Computed values

DFT-r2SCAN run on intermetallic PdAuNiSn₂ [No. 156], -0.5% biaxial strain in the (10-10) plane finished: volume per atom = 18.3 Å³/atom
DFT-r2SCAN run on KZnP [P63/mmc] finished: volume per atom = 24.1 Å³/atom; vs measured: volume = 24.48 Å³/atom (diffraction)
DFT-PBEsol run on Al5PAs2Sb2 [Imm2] finished: volume per atom = 24.7 Å³/atom
OFR2 run on Ga₂Ag₂GeO₆ [No. 12], at 3 GPa finished: volume per atom = 12.3 Å³/atom
TM run on lithium scandium telluride LiScTe₂ [No. 156] finished: volume per atom = 27.6 Å³/atom
vdW-DF3-opt2 run on GeSi5C2 [Amm2], at 3 GPa finished: volume per atom = 14.9 Å³/atom
DFT-PBEsol run on MgCu2SiS2Se2 [Fmm2] finished: volume per atom = 19.8 Å³/atom
DFT-HSE06 run on ordered Cd₀.₇₅Zn₀.₂₅Te [No. 38] finished: volume per atom = 33.7 Å³/atom
r²SCAN+D3(BJ)+SOC run on ordered Hf₀.₈Zr₀.₂ [No. 87] finished: volume per atom = 22.2 Å³/atom
DFT-HSE06 run on InBaSi₂Ge [No. 44] finished: volume per atom = 24.4 Å³/atom
MACE-MPA-0 (machine-learned potential) run on SrSnV2O8 [P-3m1] finished: volume per atom = 16.2 Å³/atom
DFT-r2SCAN run on Al₆GaN₃As₄ [No. 12] finished: volume per atom = 15.6 Å³/atom
DFT-r2SCAN run on Hg₅Cd₃S₆Se₂ [No. 156] finished: volume per atom = 26.6 Å³/atom
DFT (LDA) run on ScAsS₄ [No. 2] finished: volume per atom = 20.9 Å³/atom
PET-OMAD-S (machine-learned potential) run on La2YLuPSbBi2 [Pm] finished: volume per atom = 30.2 Å³/atom
DFT-r2SCAN run on ordered Cd₀.₇₅Hg₀.₂₅S [No. 38] finished: volume per atom = 25.5 Å³/atom
MACE-MPA-0 (machine-learned potential) run on Ga₄InP₂As₃ [No. 119] finished: volume per atom = 23.7 Å³/atom
vdW-DF3-opt2 run on Ni2CuIn [P4/mmm] finished: volume per atom = 13.0 Å³/atom
DFT-r2SCAN run on Sb₂Se₃ (antimony(III) selenide) [No. 11] finished: volume per atom = 29.8 Å³/atom; vs measured: Sb2Se3 (Pnma): volume = 26.92 Å³/atom (diffraction)
DFT-r2SCAN run on ZnCdGeSe₄ [No. 82] finished: volume per atom = 25.7 Å³/atom
r²SCAN+D3(BJ)-ATM run on Cs₂SeF₂Br₄ [No. 139] finished: volume per atom = 32.2 Å³/atom
DFT-r2SCAN run on MgCd3S2Se2 [Fmm2] finished: volume per atom = 26.4 Å³/atom
DFT-r2SCAN run on CdAsS₂Br [No. 12] finished: volume per atom = 24.2 Å³/atom
PET-OMat-S (machine-learned potential) run on intermetallic MgLaZn₂Cd [No. 119] finished: volume per atom = 22.8 Å³/atom